Simulation summary

| crystal | symmetry | system | theory | remark | calculated VBM–CBM gap [eV] | measured |
|---|---|---|---|---|---|---|
| Zr₂PbGeS₆Se₂ | Cm | at 3 GPa | DFT-LDA | - | 0.30 | - |
| ScInZn₂Rh₂O₈ | C2/m | - | HSEsol | - | 2.55 | - |
| BaAu₂SiTe₃Se | P1 | ε_[100] = -1.6%, uniaxial | HSE06 hybrid DFT | - | 1.35 | - |
| Sc₃ZrAs₂ (scandium zirconium arsenide) | P4̄m2 | at the lattice parameters of Sc₃ZrSb₂ | MS2 | - | 0.00 | - |
| Cs₂Ag₃H₅ (cesium silver hydride) | C2/m | at the lattice parameters of Cs₂Na₃H₅ | HSE06 hybrid DFT | - | 1.74 | - |
| Si3GeSn2 | I-4m2 | +3% biaxial strain in the (001) plane | r2SCAN meta-GGA | doubtful: the gap is so narrow that the bands may be crossed or inverted | 0.06 | - |
| Y2ZnIn3 | Cm | on the lattice of Ca2ZnIn3 | HSE06 hybrid DFT | - | 0.00 | - |
| Zr2Si3C5 | I-4m2 | - | rev-vdW-DF2 | - | 0.00 | - |
| CuTaO3 | R-3 | - | SCAN | - | 1.76 | CuTaO3 (R-3c): band gap = 2.23 eV (powder, diffuse reflectance) |
| PbO (lead oxide) | Fm3̄m | - | HISS+SOC | - | 0.16 | PbO (phase not stated): band gap = 2.76 eV |
| MgP₂ (magnesium phosphide) | I4₁22 | - | HSE06 hybrid DFT | - | 2.03 | - |
| intermetallic MoCu₂ | P4/mmm | - | HSE06 hybrid DFT | - | 0.00 | - |
| CrB-type VB | Cmcm | -1.6% uniaxial strain along [010] | HISS | - | 0.00 | unstrained VB (Cmcm): band gap = 0 eV (metallic, no gap) |
| Mg3ZnO4 | Cmmm | +1% biaxial strain in the (001) plane | HSE06 hybrid DFT | - | 5.13 | - |
| ordered Ge₁.₅Si₁.₅C | Pmm2 | at 1.5 GPa | GFN1-xTB (tight binding) | - | 0.18 | - |
| Sn₂Si₃Se₆ | C2 | - | HSE03 | - | 0.00 | - |